{"formula": "TaGaC2", "sg": "R3m", "xc": "PBE", "bulk modulus [GPa]": 160}
{"formula": "Te2MoO9", "sg": "P4/mmm", "xc": "CHGNet 0.3.0 (machine-learned potential)", "bulk modulus [GPa]": 169}
{"formula": "Sr2TiSnO6", "sg": "Fm-3m", "xc": "rigid-ion Morse (force field)", "bulk modulus [GPa]": 162}
{"formula": "HfSrSb2Te2", "sg": "P4mm", "xc": "PET-OMAD-S (machine-learned potential)", "bulk modulus [GPa]": 49}
{"formula": "HfGeSi2O8", "sg": "Pmmm", "xc": "PBEsol", "bulk modulus [GPa]": 249}
{"formula": "AlB2-type MgB2", "sg": "P6/mmm", "xc": "LDA", "bulk modulus [GPa]": 161, "measured": "bulk modulus 155 GPa (hexagonal MgB2 (AlB2 type), powder, 300 K, synchrotron x-ray diffraction in diamond anvil cell)"}
{"formula": "SnSi7", "sg": "P-43m", "case": "in the GeSi7 lattice", "xc": "PBE", "bulk modulus [GPa]": 102}
{"formula": "MoTiN", "sg": "Pmn21", "xc": "PET-OMAD-S (machine-learned potential)", "bulk modulus [GPa]": 241}
{"formula": "hexagonal WSi2", "xc": "PBEsol", "bulk modulus [GPa]": 232, "measured": "WSi2 (I4/mmm): bulk modulus 222 GPa"}
{"formula": "Zn3CdSeTe3", "sg": "Pmm2", "xc": "MACE-MPA-0 (machine-learned potential)", "bulk modulus [GPa]": 45}
{"formula": "Ta2LiCsO6", "sg": "Pmm2", "xc": "SevenNet-0+D3(BJ) (machine-learned potential)", "remark": "doubtful: it relaxed to a cell whose proportions differ from the given one's by over 8%", "bulk modulus [GPa]": 32}
{"formula": "CrLiCsO4", "sg": "F-43m", "xc": "r²SCAN", "bulk modulus [GPa]": 39}
{"formula": "W3GeSi5", "sg": "Cm", "xc": "PET-MAD-S 1.6 (machine-learned potential)", "bulk modulus [GPa]": 197}
{"formula": "Pb2CGe", "sg": "P3m1", "xc": "PBEsol", "bulk modulus [GPa]": 56}
{"formula": "VBr2", "sg": "P-3m1", "xc": "PET-OMat-S+D3(BJ) (machine-learned potential)", "remark": "not the ground state", "bulk modulus [GPa]": 27, "measured": "bulk modulus 23.9 GPa"}
{"formula": "Al2ZnPt", "sg": "P-3m1", "xc": "PET-OMAD-S (machine-learned potential)", "bulk modulus [GPa]": 75}